Calculated properties

Measurements on Ni3Gd (R-3m) find a saturation moment per atom of 1.637 μB.
Task: estimate the r²SCAN result for Ni3Gd (R-3m, rhombohedral).
Answer: net moment 1.64 μB per atom

Task: estimate the r²SCAN result for MnTi3 (Immm, orthorhombic).
Answer: net moment 0.00 μB per atom

Task: estimate the r²SCAN result for CdTb4S2 (Cmcm, orthorhombic) (remark: 4f moments left out; the magnetic order is undecided).
Answer: net moment 0.09 μB per atom

Task: estimate the r²SCAN result for MoVHf (Imma, orthorhombic).
Answer: net moment 0.00 μB per atom

Task: estimate the r2SCAN+U result for V5O12 (P21/c) (remark: the magnetic order is undecided).
Answer: net moment 0.06 μB per atom

Task: estimate the r²SCAN result for Fe7Ga3 (C2/m).
Answer: net moment 1.77 μB per atom

As measured, FeMnB2 (alloy, Pnma) has a saturation moment per atom of 0.6816 μB (magnetometry).
Q: What does r²SCAN give for FeMnB2 (Amm2, orthorhombic)?
A: The net moment is 1.10 μB per atom.

Q: What does r2SCAN+rVV10 give for YSb3S6 (P21/m, monoclinic)?
A: The net moment is 0.00 μB per atom.

Q: What does r2SCAN+U+rVV10 give for V2CeSrO8 (I-4m2, tetragonal)?
A: The net moment is 0.00 μB per atom.

Q: What does r2SCAN+rVV10 give for Cd2HgSe2S (Cmc21, orthorhombic)?
A: The net moment is 0.00 μB per atom.

Task: estimate the r²SCAN result for Mg4NaAs3 (P4/mmm, tetragonal).
Answer: net moment 0.00 μB per atom

Task: estimate the r²SCAN result for NbMo2O6 (P42/mnm).
Answer: net moment 0.00 μB per atom

Q: What does r²SCAN give for NbAcO4 (I41/a, tetragonal)?
A: The net moment is 0.00 μB per atom.

Task: estimate the r²SCAN result for BiF3 (Pnma, orthorhombic).
Answer: net moment 0.00 μB per atom

Task: estimate the r²SCAN result for ScNi2BiO6 (R3, rhombohedral).
Answer: net moment 0.00 μB per atom

Task: estimate the r²SCAN result for InLi4F7 (F-43m, cubic).
Answer: net moment 0.00 μB per atom

Task: estimate the r2SCAN+U result for VY3O6 (R-3, rhombohedral) (remark: the magnetic order is undecided).
Answer: net moment 0.20 μB per atom

Q: What does r²SCAN give for Sn4In3Fe3 (Im-3m, cubic)?
A: The net moment is 0.00 μB per atom.

Q: What does r2SCAN+U give for V4O5 (I4/m)?
A: The net moment is 0.00 μB per atom.

Task: estimate the r2SCAN+rVV10 result for NaCl-type SrSe.
Answer: net moment 0.00 μB per atom

Measurements on Fe2Y (Fd-3m) find a saturation moment per atom of 0.967 μB (cubic, magnetization).
Task: estimate the r²SCAN result for C15 Fe2Y.
Answer: net moment 1.23 μB per atom

Q: What does r²SCAN give for Ag2CdSnTe3S (Cm)?
A: The net moment is 0.00 μB per atom.

Q: What does r²SCAN give for WTaSi (Pnma, orthorhombic)?
A: The net moment is 0.00 μB per atom.

Q: What does r²SCAN give for Ba2Mg(BO3)2 (R-3m)?
A: The net moment is 0.00 μB per atom.